DFT results

Task: estimate the HSE06+D3 result for BaLi4As2 in R-3m.
Answer: volume 18.9 Å³/atom

Task: estimate the DFT (r2SCAN) result for Sn7Co16Fe7NaP in F-43m.
Answer: volume 13.0 Å³/atom

Task: estimate the DFT (r2SCAN) result for Ba3KGeSe3 in I-43m.
Answer: volume 36.3 Å³/atom

Experimentally, MgSO4 (Pnma) has a volume of 11.35 Å³/atom (293 K, diffraction).
Q: What does PBE0 give for MgSO4 in Pnma?
A: The volume is 11.5 Å³/atom.

When NiSi2 (Fm-3m) is measured, the volume is 13.17 Å³/atom (diffraction).
Q: What does DFT (r2SCAN) give for NiSi2 in Fm-3m?
A: The volume is 13.0 Å³/atom.

Task: estimate the DFT (r2SCAN) result for Sn3CaF12 in P1.
Answer: volume 16.8 Å³/atom

Task: estimate the r2SCAN+U result for AlMgLa3O7 in P63.
Answer: volume 13.9 Å³/atom

Task: estimate the DFT (r2SCAN) result for Ga5Cd5Zr16N8 in P-6m2.
Answer: volume 16.9 Å³/atom

Q: What does revTPSS give for Au2Ta in I4/mmm?
A: The volume is 17.0 Å³/atom.

Q: What does r2SCAN+U give for InCrO3 in P21/c?
A: The volume is 11.3 Å³/atom.

Q: What does DFT (r2SCAN) give for Zr33Pd2Au10C30 in P3?
A: The volume is 14.2 Å³/atom.

Q: What does r2SCAN+rVV10 give for Pd2NiTe3Se3 in P31m?
A: The volume is 21.4 Å³/atom.

Task: estimate the r2SCAN+rVV10 result for MgAs2 in I4122.
Answer: volume 23.9 Å³/atom

Task: estimate the HSE06+D3 result for Cd2O2HF in R-3m.
Answer: volume 11.8 Å³/atom

Task: estimate the DFT (r2SCAN) result for CuCo2Te in P-3m1.
Answer: volume 17.4 Å³/atom

Experiment gives Si (Fd-3m) a volume of 20.02 Å³/atom (diffraction).
Task: estimate the r2SCAN+rVV10 result for Si in P41212.
Answer: volume 20.5 Å³/atom